* MoSeTe [#164]: HSE03 calculated min. direct gap 1.421 eV
* MnTi2O4 [Fd-3m]: MS2 electronic density of states near the Fermi level (within about 0.4 eV) 0.433 states/eV per atom, spin polarization near the Fermi level -86.62 %, max. atomic spin moment m_s 4.297 μB
* Ta2W3Ge2Si8 [#42], +2% isotropic strain within the (001) plane: GGA-PBEsol electronic density of states near the Fermi level (within about 0.4 eV) 0.257 states/eV per atom, energy relative to the unstrained structure 15.40 meV atom⁻¹, mean in-plane normal stress in the tension-positive convention 8.488 GPa
* L10 TiGa [P4/mmm], +2.4% biaxial strain in the (001) plane, other dimensions held: r2SCAN meta-GGA lowest optical phonon frequency at Γ (imaginary shown as negative) 190.6 cm⁻¹
* Sb2SeTe2, nanosheet, uniaxial strain of +0.5% parallel to the shortest primitive vector: MACE-MPA-0 (machine-learned potential) energy relative to the unstrained structure 0.099 meV atom⁻¹, uniaxial stress (tension positive) 0.201 N/m
* PbBr2 [Cmce], +1% biaxial strain in the (001) plane: HSE06 hybrid DFT calculated min. direct gap 3.317 eV [lab value: unstrained PbBr2 (Pnma): optical gap 3.97 eV (8 K, polarized reflectance)]
* CoPt2Si6 [#164]: r2SCAN meta-GGA E_f -0.43 eV atom⁻¹
* HfZr2NbSi4 [Pmmm]: DFT-LDA electronic density of states near the Fermi level (within about 0.2 eV) 0.503 states/eV per atom
* Na2AlBC2 [#187]: GGA-PBE (remark: doubtful: it includes the strain energy of another functional's geometry) E_f 0.35 eV atom⁻¹
* rock-salt ZnO: RPBE energy relative to wurtzite 174.6 meV atom⁻¹
* ScZnAlO4 [#160], -1% isotropic strain within the (0001) plane: MACE-MPA-0 (machine-learned potential) average volume per atom 11.0 Å^3/atom
* Y3AlN4 [Pm-3m]: GGA-PBEsol bulk modulus K 174 GPa
* MnFeNi2 [#119], +3.6% isotropic strain within the (001) plane: CHGNet 0.3.0 (machine-learned potential) (remark: not the ground state; doubtful: it relaxed to a cell whose proportions differ from the given one's by over 8%) average volume per atom 11.4 Å^3/atom
* CuInO2 [#99], at the lattice parameters of CuGaO2: PBE+D3(BJ) mean nearest-neighbour distance 2.060 Å, mean bond length between the In site and its 4 nearest neighbours 2.308 Å
* WMoN2 [P-3m1]: PW91 electronic density of states near the Fermi level (within about 0.2 eV) 0.450 states/eV per atom, average electron speed at the Fermi level 7.178 10⁵ m/s
* GeBiSbSe4, nanosheet: GGA-PBE (remark: doubtful) EA 5.53 eV
* InAuCuSn [#156]: GGA-PBEsol E_f -0.15 eV atom⁻¹
* YHf2Zr [Pmm2]: SevenNet-0 (machine-learned potential) (remark: without LO-TO splitting) highest optical phonon frequency at Γ 125 cm⁻¹
* BaSrFeBiO6 [#216], +3.6% isotropic strain within the (001) plane: TPSS (remark: not the ground state) calculated bandgap energy 0.00 eV
* Mg2ZnO3 [#194]: r2SCAN meta-GGA energy difference ΔE with respect to the P-3m1 ordered configuration -2.466 meV atom⁻¹
* CoPtNi2Si4 [#6]: GFN1-xTB (tight binding) (remark: doubtful: it relaxed to a cell whose proportions differ from the given one's by over 8%) average volume per atom 14.0 Å^3/atom
* MgZnO2 [#156], uniaxial ε_[0001] = -3%, ε_⊥ = 0: GGA-PBEsol mean nearest-neighbour distance 1.956 Å, min. O–1NN distance 1.948 Å, first-shell O bond distance (max.) 1.973 Å
* full-Heusler MnNi2Sb: DFT-LDA unit-cell parameter a 5.900 Å, theoretical density 9.509 g/cm³, mean nearest-neighbour distance 2.555 Å [lab value: a = 6 Å (diffraction)]
* CdFe2O4 [#141], under +1.5% shear between [110] and [001]: GGA-PBEsol calculated bandgap energy 0.00 eV [lab value: CdFe2O4 (Fd-3m): band gap 2.3 eV (n-type electrode)]